MgCdZnO$_3$ [#8], under biaxial strain of +1.5% in the (001) plane; LDA (remark: doubtful); hole effective mass (harmonic mean over directions) 0.540 m0
Rb$_2$Bi$_3$ [#69]; PBE; crystallographic density D$_x$ 5.936 g cm⁻³; mean nearest-neighbour (NN) spacing 3.389 angstrom; lattice parameter along the a axis 9.101 angstrom; unit-cell edge length b 11.88 angstrom; unit cell dimension c 16.52 angstrom; average distance from the Bi site to its 2 nearest neighbors 3.034 angstrom
Ho$_5$Co$_2$Ni$_{15}$Ge$_8$ [#38]; PBE; lattice parameter along the a axis 4.032 angstrom; unit-cell edge length b 24.97 angstrom; unit cell dimension c 8.769 angstrom
L11 PtPd [R-3m]; PBEsol; average volume per atom 14.7 Å³ per atom
ordered Rb$_{0.5}$K$_{0.5}$Au [#225], external pressure of 3 GPa; PBEsol; lowest zone-centre optic mode frequency (negative when imaginary) 43.94 cm^-1
Ba$_3$P [#193], external pressure of 4 GPa; MACE-MPA-0 (machine-learned potential); average volume per atom 41.5 Å³ per atom
Mo3WSi8 [Immm], +1% biaxial strain in the (010) plane; r²SCAN; lattice parameter along the a axis 4.580 angstrom; unit-cell edge length b 7.790 angstrom; unit cell dimension c 9.161 angstrom; crystallographic density D$_x$ 7.076 g cm⁻³; mean nearest-neighbour (NN) spacing 2.580 angstrom; smallest first-neighbour distance of silicon 2.561 angstrom
MgGaAlSe$_4$ [#82], external pressure of 1 GPa; PBEsol; effective mass of electrons 0.20 m0
bridgmanite (magnesium metasilicate); PBEsol; crystallographic density D$_x$ 4.066 g cm⁻³; mean nearest-neighbour (NN) spacing 1.840 angstrom; lattice parameter along the a axis 4.946 angstrom; unit-cell edge length b 6.920 angstrom; unit cell dimension c 4.792 angstrom; shortest Mg–X distance (X any atom) 2.022 angstrom; vs measured: density = 4.107 g/cm³ (perovskite, orthorhombic Pbnm, from unit cell), a = 4.944, b = 6.915, c = 4.79 Å (single crystal, 297 K, single-crystal X-ray diffraction, on the paper's own axes)
YScIn2N4 [Cm], +2% biaxial strain in the (100) plane; revPBE; theoretical direct band gap 1.121 eV
cubic aluminum arsenide, under biaxial strain of -1% in the (001) plane; LAK (remark: without LO-TO splitting); maximum zone-center phonon frequency (no LO-TO splitting) 369 cm^-1; vs measured: unstrained AlAs (zinc blende, F-43m): highest zone-centre phonon = 363 cm⁻¹ (Raman)
BaPbHf2O6 [Pmm2]; PBE+U (remark: doubtful); hole effective mass (harmonic mean over directions) 1.516 m0
ordered InP$_{0.5}$As$_{0.5}$ [#115]; PET-OMat-S (machine-learned potential); G$_H$ 28.59 GPa; Hill-averaged Young's modulus 72.63 GPa; elastic stiffness coefficient c$_{11}$ 97.44 GPa; elastic stiffness coefficient c$_{12}$ 21.06 GPa; elastic stiffness coefficient c$_{13}$ 39.93 GPa; elastic stiffness coefficient c$_{33}$ 77.42 GPa
antiperovskite Sc3InN [Pm-3m]; SevenNet-l3i5 (machine-learned potential) (remark: without LO-TO splitting); maximum zone-center phonon frequency (no LO-TO splitting) 341 cm^-1
CoNi$_2$RhAl$_4$ [#47]; LDA; density of electronic states g(E) within roughly 0.4 eV on either side of the Fermi level 0.494 states/eV per atom
SnGeSi6 [R3m], +3.6% biaxial strain in the (0001) plane, other dimensions held; B3PW91 (remark: doubtful: the step to a band edge, which was taken from another method's bands, may not hold here); theoretical direct band gap 1.030 eV
spinel germanium nitride; PBEsol; average volume per atom 10.0 Å³ per atom
RuCoAl2 [P4/mmm]; r²SCAN (remark: doubtful: it includes the strain energy of another functional's geometry); ΔE$_f$ -0.61 eV per atom
LiZnF3 [Cmcm]; HSE06@PBE; theoretical electronic band gap 6.76 eV
Hg4Ga4SSe7 [P3m1], at 2 GPa; r²SCAN; density of electronic states g(E) within roughly 0.4 eV on either side of the Fermi level 0.466 states/eV per atom
TaNb$_2$P$_3$ [#139]; AM05; density of electronic states g(E) within roughly 0.2 eV on either side of the Fermi level 0.758 states/eV per atom
titanium nitride [#194]; PBE; density of electronic states g(E) within roughly 0.2 eV on either side of the Fermi level 0.444 states/eV per atom
wurtzite InP [P63mc]; revTPSS; ΔE$_f$ -0.16 eV per atom; vs measured: InP (cubic, F-43m): formation enthalpy = -85 kJ/mol
BiSbI$_6$, nanosheet, uniaxial Δa/a$_0$ = -1%, with a the shortest lattice vector; PBE; ΔE vs. the undeformed cell 0.232 meV/atom; uniaxial stress as force per unit width (positive for tension) -0.102 N/m